DFT results

The (210) surface of LaTiTaO6 (space group Pna21) (slab: large) was studied in the study of adsorption in HSE06+D4 (starting from r²SCAN's structures), where its adsorption energy of CO by HSE06+D4 equals -0.69 eV.
Within r2SCAN, a (100) slab of BaPd(SeO<sub>3</sub>)<sub>2</sub> (space group C2/c) is found to have a surface energy of 0.18 J/m2.
Within r²SCAN+rVV10, CaZn2Si2 (space group I4/mmm) is found to have a calculated band gap of 0.00 eV.
Within r2SCAN, NaSr2IrO6 (space group P21/c) is found to have a net magnetic moment of 0.00 μB/atom.
MnNi7 (space group Fm-3m) was studied in PBEsol, where its net magnetic moment equals 0.94 μB/atom.
YAgTe<sub>2</sub> (space group P-42<sub>1</sub>m) was studied in r²SCAN+rVV10, where its volume equals 29.4 Å³/atom.
Within r2SCAN, neutral V<sub>Fe</sub> in FePdSb<sub>6</sub> (space group C2/m) (in the iron-rich limit) is found to have a formation energy of 1.75 eV.
Within r2SCAN, cesium zirconate (space group Cmcm) is found to have a calculated least direct gap of 4.43 eV.
FeSi (space group Pm-3m) was studied in r2SCAN, where its shear modulus equals 138 GPa and its Young's modulus equals 355 GPa. In the lab, FeSi (P213) shows a shear modulus of 116.5 GPa (ultrasonic interferometry with synchrotron X-rays) and a Young's modulus of 310 GPa.
A (120) slab of Ca<sub>5</sub>Ga<sub>2</sub>As<sub>6</sub> (space group Pbam) was studied in r²SCAN+rVV10 (remark: perhaps lowered by a distortion), where its surface energy equals 1.00 J/m2.
Pt<sub>3</sub>P<sub>2</sub>S<sub>8</sub> (space group P-3m1) was studied in HSE06, where its calculated band gap equals 3.18 eV.
Within G0W0@r²SCAN, Sb4Se3S3 (space group Pmc21) (start: r²SCAN) is found to have a least direct gap by G0W0 from r2SCAN of 1.64 eV and an excess of the least direct gap over the band gap by G0W0 from r2SCAN of 0.11 eV. As measured, Sb4Se3S3 (alloy, Pnma) has a band gap of 1.33 eV (nanostructure, optical absorption).
LaMg<sub>8</sub>Al<sub>4</sub> (space group I4/mmm) was studied in r2SCAN, where its volume equals 21.5 Å³/atom.
Within r2SCAN, a (11-21) slab of C40 molybdenum disilicide is found to have a work function of 4.46 eV. When MoSi2 (I4/mmm) is measured, the work function is 4.5 eV (approximate mid-value of reported values).
Within r2SCAN, CaNiIrSi<sub>2</sub> (space group I-4m2) is found to have a density of 7.26 g/cm³, an energy above competing phases of 22 meV/atom, a cohesive energy of 5.45 eV/atom and a states at Fermi level of 0.58 per eV per atom.
The (10-17) surface of HfZr3C2 (space group R-3m) was studied in r2SCAN, where its surface energy equals 2.29 J/m2.
BaCdSbF (space group P4/nmm) was studied in DD-RSH-CAM with spin-orbit coupling, where its calculated excess of the least direct gap over the band gap by DD-RSH-CAM equals 0.00 eV.
Within r²SCAN+D4, LaZn<sub>3</sub>As<sub>3</sub> (space group Pnma) is found to have a formation energy of -0.72 eV/atom.
Within r²SCAN+DMFT at 600 K, paramagnetic, Cr<sub>7</sub>(PO<sub>4</sub>)<sub>6</sub> (space group P-1) (double counting: following, kelvin: 600) is found to have a paramagnet's gap by DMFT of 2.1 eV, a paramagnet's largest lasting local moment along one axis by DMFT of 3.92 μB and a largest instantaneous local moment along one axis by DMFT of 3.96 μB.
Within r2SCAN, H<sub>i</sub> in MoPt<sub>3</sub>Si<sub>4</sub> (space group Pnma) is found to have a binding energy of one added H atom of -0.79 eV, a volume that one added H atom takes up of 3.4 Å³ and a change of the cell's net moment with one H atom added of 0.00 μB.
Within r2SCAN, the (010) surface of Ga2AlAsTe3 (space group Cm) is found to have a surface energy of 0.40 J/m2.
Within the study of a defect (r²SCAN, along one configuration coordinate), Al<sub>Si</sub> in Ag<sub>6</sub>SiO<sub>4</sub>(SO<sub>4</sub>) (space group I4<sub>1</sub>/amd) is found to have a room-temperature width of the acceptor's emission band of 0.23 eV.
monoclinic lithium manganese(III) oxide (space group C2/m) was studied in r2SCAN, where its net magnetic moment equals 0.00 μB/atom.
Within r²SCAN+U, LiNbO3-type manganese titanate is found to have an energy of a vacancy of O in a face of 4.67 eV.